DFT results

- Nb2Zr2HfN5 (R3m): PET-MAD-S 1.6 (machine-learned potential) (remark: without LO-TO splitting) ω_max(Γ) 531 cm⁻¹
- ordered Cs0.5Rb0.5F (P4/mmm): DFT (PBEsol) (remark: without LO-TO splitting) ω_max(Γ) 171 cm⁻¹
- Zr3Te2S (R32), -0.8% biaxial strain in the (0001) plane: PET-OMat-S (machine-learned potential) (remark: without LO-TO splitting) ω_max(Γ) 245 cm⁻¹
- ordered K0.5Li0.5Te (P6_3/mmc), at 1.5 GPa: DFT (PBEsol) (remark: without LO-TO splitting) ω_max(Γ) 203 cm⁻¹
- hexagonal cadmium telluride: DFT (PBE) (remark: without LO-TO splitting) ω_max(Γ) 138 cm⁻¹; vs experimental value: CdTe (F-43m): highest zone-centre phonon 141 cm⁻¹ (Raman scattering)
- ordered W0.5Mo0.5S2, sheet, +1% biaxial strain in its plane: rev-vdW-DF2 (remark: without LO-TO splitting) ω_max(Γ) 449 cm⁻¹
- MgAgAs-type PtTiGe: DFT (PBE) (remark: without LO-TO splitting) ω_max(Γ) 236 cm⁻¹
- 1T-tantalum diselenide, -2.25% biaxial strain in the (0001) plane, other dimensions held: PBE+D3(BJ) (remark: without LO-TO splitting) ω_max(Γ) 278 cm⁻¹
- CrZrN2 (P4/mmm): MACE-MPA-0 (machine-learned potential) (remark: without LO-TO splitting) ω_max(Γ) 485 cm⁻¹
- Al5In (C2/m): SevenNet-0 (machine-learned potential) (remark: doubtful: it relaxed to a cell whose proportions differ from the given one's by over 8%; without LO-TO splitting) ω_max(Γ) 262 cm⁻¹
- Ca2MgZn3O6 (R3): SevenNet-l3i5 (machine-learned potential) (remark: without LO-TO splitting) ω_max(Γ) 569 cm⁻¹
- 2H-aluminium phosphide, +1% uniaxial strain along [1-100]: GFN1-xTB (tight binding) (remark: without LO-TO splitting) ω_max(Γ) 370 cm⁻¹
- Zr2Si3CGe4 (R3m): PET-MAD-S 1.6 (machine-learned potential) (remark: without LO-TO splitting) ω_max(Γ) 741 cm⁻¹
- TiHfSrBaO6 (F-43m), -2.25% biaxial strain in the (001) plane: DFT (PBEsol) (remark: without LO-TO splitting) ω_max(Γ) 874 cm⁻¹
- Zr2CN (P4/mmm), +3% biaxial strain in the (100) plane, other dimensions held: PET-MAD-S 1.6 (machine-learned potential) (remark: without LO-TO splitting) ω_max(Γ) 434 cm⁻¹
- CdBeNCl (P3m1), at 20 GPa: PET-OMAD-S (machine-learned potential) (remark: without LO-TO splitting) ω_max(Γ) 1263 cm⁻¹
- ordered Hf0.8Zr0.2S2 (C2/m): SevenNet-l3i5 (machine-learned potential) (remark: without LO-TO splitting) ω_max(Γ) 353 cm⁻¹
- Ni3PtMn3Fe (P-4m2): PET-OMat-S (machine-learned potential) (remark: without LO-TO splitting) ω_max(Γ) 260 cm⁻¹
- B2NP (P-6m2), at 3 GPa: GFN1-xTB (tight binding) (remark: without LO-TO splitting) ω_max(Γ) 1381 cm⁻¹
- PbLu3S4 (Pm-3m): SevenNet-0 (machine-learned potential) (remark: without LO-TO splitting) ω_max(Γ) 235 cm⁻¹
- wurtzite InP (P63mc): PET-OMat-S+D3(BJ) (machine-learned potential) (remark: without LO-TO splitting) ω_max(Γ) 328 cm⁻¹; vs experimental value: InP (zinc blende (B3), F-43m): highest zone-centre phonon 306.9 cm⁻¹ (confocal micro-Raman)
- Ga2AlPAs2 (P3m1): DFT (PBEsol) (remark: without LO-TO splitting) ω_max(Γ) 411 cm⁻¹
- NiPtMn2 (Pmmm), +1.5% biaxial strain in the (001) plane: DFT-LDA (remark: doubtful; without LO-TO splitting) ω_max(Γ) 297 cm⁻¹
- ordered Sn0.125Si0.875 (P-43m): AM05 (remark: without LO-TO splitting) ω_max(Γ) 474 cm⁻¹
- Al4CoPt (I422): RPBE (remark: without LO-TO splitting) ω_max(Γ) 351 cm⁻¹
- MoSeTe (P-6m2), +3.6% biaxial strain in the (0001) plane: DFT-LDA (remark: without LO-TO splitting) ω_max(Γ) 319 cm⁻¹
- InBN2 (R3m): PET-MAD-S 1.6 (machine-learned potential) (remark: without LO-TO splitting) ω_max(Γ) 1166 cm⁻¹
- ZnAg (Pm-3m), on the lattice of MnZn: r2SCAN meta-GGA (remark: without LO-TO splitting) ω_max(Γ) 188 cm⁻¹
- perite BiPbO2Cl: DFT (PBEsol) (remark: without LO-TO splitting) ω_max(Γ) 526 cm⁻¹
- Al5In2Sb7 (I-4m2): SevenNet-l3i5 (machine-learned potential) (remark: without LO-TO splitting) ω_max(Γ) 279 cm⁻¹
- CoNaCl3 (Cmcm): MACE-MPA-0 (machine-learned potential) (remark: without LO-TO splitting) ω_max(Γ) 228 cm⁻¹
- Ge5C3 (P-43m): PET-OMat-S (machine-learned potential) (remark: without LO-TO splitting) ω_max(Γ) 596 cm⁻¹